Simulation summary

Na3PuO4 [Fmmm], +3.6% biaxial strain in the (001) plane | PBE0 | cell volume per atom: 14 Å3/atom [observed: unstrained Na3PuO4 (Fmmm): volume 13.32 Å³/atom (298 K, diffraction)]